Ti₂NbSi₂ (P4/mbm, tetragonal), -1.5% uniaxial deformation along [110] by HSE06 -> average volume per atom 15.1 Å3/atom
VCdI₄ (C2/m, monoclinic) by vdW-DF2 -> CBM effective mass 0.50 m₀
KSnClI₂ (P2₁/m, monoclinic) by rVV10 -> CBM effective mass 0.59 m₀
BaO3 (Aea2) by optB88-vdW -> calculated direct band gap 2.159 eV
VCu₃ (Pm-3m, cubic), lattice parameters set to VIr₃ values by HSE06 -> calculated Eg 0.00 eV
SrLaCu (Cmcm, orthorhombic) by MACE-MPA-0 (machine-learned potential) (remark: doubtful: it relaxed to a cell whose proportions differ from the given one's by over 8%) -> average volume per atom 34.3 Å3/atom
Sn5SiC2 (R3m) by HSE06 -> ΔEf 0.66 eV/atom
strontium zinc oxide (SrZnO₂) (R-3m, rhombohedral), pressurized to 3 GPa by r2SCAN -> average volume per atom 17.9 Å3/atom; vs expt.: SrZnO2 (Pnma) at ambient pressure: volume = 13.90 Å³/atom (diffraction)
SrPbO2 (Pmc21) by mBJ -> CBM effective mass 0.42 m₀
PdAu2Zn (I-4m2) by PBEsol -> average volume per atom 15.5 Å3/atom
CrNi₅ (Cmmm, orthorhombic) by r2SCAN -> DOS near EF (about ±0.2 eV) 1.034 states/eV per atom, spin polarization near EF 6.37 %, largest local magnetic moment (spin contribution) 2.488 μB
Co₄ZrTaSi₄ (Cmmm, orthorhombic), +1.6% (001) biaxial strain, out-of-plane dimension fixed by MS-B86bl -> calculated Eg 0.00 eV
AlB2-type scandium diboride, -0.8% biaxial strain parallel to (0001) by HSE06 -> DOS near EF (about ±0.2 eV) 0.223 states/eV per atom, average vF 7.424 10⁵ m/s, E_strained − E_unstrained 2.280 meV per atom, direction-averaged in-plane stress σip (positive for tension) -4.669 GPa
gallium(II) sulfide (GaS) (R3m, rhombohedral) by HSE06+D3(BJ) -> calculated Eg 2.35 eV; vs expt.: GaS (3-layer polytype, R3m): band gap = 2.53 eV (nanostructure, optical)
ordered Al₀.₂₅Ga₀.₇₅Te₀.₂₅Se₀.₅S₀.₂₅ (Pm, monoclinic) by rev-vdW-DF2 (remark: doubtful: it includes the strain energy of another functional's geometry) -> ΔEf -0.56 eV/atom
VAuGa₂ (P4/mmm, tetragonal) by PET-OMat-S (machine-learned potential) -> min. optical phonon freq. at Γ (imag. as negative) -31.03 cm⁻¹